Simulation summary

| crystal | space group | case | measured | theory | remark | result |
|---|---|---|---|---|---|---|
| Hf2 La4 O12 Zr1 | R3̄ | - | - | PBEsol | - | volume 13 Å³/atom |
| (001) rock-salt MgSe surface | - | 10.9 Å film | bulk MgSe (zinc blende, F-43m): band gap = 4.05 eV (300 K) | r2SCAN | - | calculated band gap 2.7 eV |
| (100) As1 Fe1 Na1 surface | P4/nmm | 3.9 Å film | - | PBE | doubtful | mean distance to the nearest neighbour 2.443 Å; distance between the film's outermost nuclei 2.627 Å; shortest distance between two atoms 2.260 Å |
| (110) δ-TiN surface | - | 4.5 Å film | TiN (Fm-3m): work function = 4.6 eV | vdW-DF | - | work function 3.1 eV |
| (110) CsCl-type YRh surface | - | 19.1 Å film | - | rev-vdW-DF2 | - | density of states within about 0.2 eV of the Fermi level 0.617 states/eV per atom |
| (112̄0) Pb4 S2 Se3 Sn1 surface | R3̄m | 8.6 Å film | - | PBE | - | surface energy 0.2 J/m2 |
| ScInN2 | P4/mmm | - | - | r2SCAN | - | density 6.433 g/cm³; mean distance to the nearest neighbour 2.290 Å; mean distance from In to its 6 nearest neighbours 2.297 Å; mean distance from Sc to its 6 nearest neighbours 2.297 Å |
| Hf2TiNiSi4 | Pm | - | - | MS2 | doubtful: it includes the strain energy of another functional's geometry | formation energy -0.4 eV/atom |
| H2 Sr1 | Fm3̄m | - | H2 Sr1 (Pnma): volume = 14.93 Å³/atom (293 K, diffraction) | PET-OMAD-S (machine-learned potential) | - | volume 16 Å³/atom |
| TaNb5As3P3 | Cm | Si substituting for As (next to 4 Nb and 2 Ta), 11.1% Si | - | PBEsol | - | density of states within about 0.4 eV of the Fermi level 0.285 states/eV per atom |
| Ag1 Al1 | R3̄m | - | - | PBE | doubtful | mean Fermi velocity 9.432 10⁵ m/s |
| 3R-NbS₂ | R3m | sheet, 2 layers | - | LDA | - | work function 6.3 eV |
| zircon-type YVO₄ | - | - | - | revPBE | doubtful: it includes the strain energy of another functional's geometry | formation energy -2.9 eV/atom |
| NbBiCl | P3m1 | sheet, 1 layer | - | PBE+D3(BJ) | - | mean distance to the nearest neighbour 2.702 Å; height between the outermost atoms 4.118 Å; lattice constant a 3.240 Å |
| (112̄0) Ni1 Pd1 surface | R3̄m | 5.4 Å film | - | PBE | - | surface energy 1.7 J/m2 |
| Ga1 S1 | P6₃mc | sheet, 2 layers | - | PET-OMat-S+D3(BJ) (machine-learned potential) | - | cleavage energy 0.3 J/m2 |